Simulation summary

compound; symmetry; case; measured; functional; remark; result
monoclinic Tl2BiP2S7; C2/c; cell and ions relaxed in r2SCAN+rVV10; -; B3LYP; it relaxed far from the starting structure; computed least direct gap 3.31 eV
β-Ag2MoO4; -; -; -; revPBE; -; electronic permittivity 4.74
Ba3GeS5; Pnma; -; -; vdW-DF3-opt2; -; formation energy -1.73 eV per atom
orthorhombic CePt; Cmcm; -; volume 23.78 Å³/atom (diffraction); r²SCAN+rVV10; -; volume 23.6 Å³ per atom
monoclinic LiNb3O8; P21/c; -; band gap 3.71 eV (powder, diffuse reflectance); r²SCANh; -; computed least direct gap 4.53 eV
cubic EuF2; Fm-3m; -; -; r²SCAN; -; spin moment of Eu 6.76 μB
o-SiP; -; -; a = 3.526, b = 20.563, c = 13.666 Å (single crystal, 293 K, single-crystal X-ray diffraction, on the paper's own axes); optB86b-vdW; -; "lattice constant a 3.527 Å; lattice constant b 20.576 Å; lattice constant c 13.592 Å"
orthorhombic BaSO4; Pnma; -; volume 14.46 Å³/atom (diffraction); AM05; -; volume 14.6 Å³ per atom
Os; P63/mmc; -; longitudinal speed of sound 5750 m/s (polycrystal, 293 K), transverse speed of sound 3340 m/s, or 3.34 km/s (hcp), Debye temperature 500 K (hexagonal); SCAN; -; "longitudinal speed of sound 6.13 km/s; transverse speed of sound 3.61 km/s; Debye temperature 498 K"
Hf3Ge2; P4/mbm; -; a = 7.06, c = 3.72 Å (U3Si2 type); r²SCAN+D4; -; "lattice constant a 7.105 Å; lattice constant c 3.696 Å"
cubic Ba2ZnWO6; Fm-3m; -; -; PBE0; -; electronic permittivity 4.29
beryllonite (NaBePO4); -; -; -; PBE+D3; -; computed least direct gap 5.80 eV
tetragonal Tl6SeI4; P4/mnc; -; volume 37.04 Å³/atom (diffraction); r²SCANh; -; volume 39.2 Å³ per atom
ZnAl2O4 spinel; Fd-3m; -; C44 139 GPa (spinel, single crystal, 298 K, Brillouin scattering); GGA-PBEsol; -; "elastic constant C33 291 GPa; elastic constant C44 139 GPa; elastic constant C66 139 GPa"
Mn2Al3Si3O11(OH)3; P21/m; -; -; PBE+U; -; "elastic constant C33 249 GPa; elastic constant C44 58.6 GPa; elastic constant C66 83.6 GPa"
tetragonal Nd4InSbS9; P43212; -; a = 10.072, c = 27.829 Å (293 K, diffraction); GGA-PBEsol; -; "lattice constant a 10.036 Å; lattice constant c 27.713 Å"
orthorhombic IrSi; -; -; formation enthalpy -133.89 kJ/mol; OFR2; -; formation energy -0.67 eV per atom
stannite Cu2ZnGeSe4; -; -; -; GGA-PBEsol; -; formation energy -0.34 eV per atom
rhombohedral ScCl3; R-3; -; volume 26.11 Å³/atom (293 K, diffraction); r²SCAN+D3; -; volume 25.7 Å³ per atom
AlB2-type TaB2; P6/mmm; -; volume 8.93 Å³/atom (diffraction); PBE+D3; -; volume 9.0 Å³ per atom
tetragonal FeTe; P4/nmm; -; ordered moment 2.3 μB (for Fe, approximate); DFT-LDA; -; spin moment of Fe 1.28 μB
β-CdP2; P43212; -; refractive index 3.422 (single crystal, at 632.8 nm, in the basal plane, 293 K); HSE; of the electrons alone, at long wavelengths; "refractive index 2.86; birefringence 0.0953"
orthorhombic Ir2S3; Pbcn; -; -; rev-vdW-DF2; -; "lattice constant a 8.502 Å; lattice constant b 6.043 Å; lattice constant c 6.176 Å"
cubic Nb3Au; Pm-3n; -; -; rev-vdW-DF2; -; spin moment of Nb 0.00 μB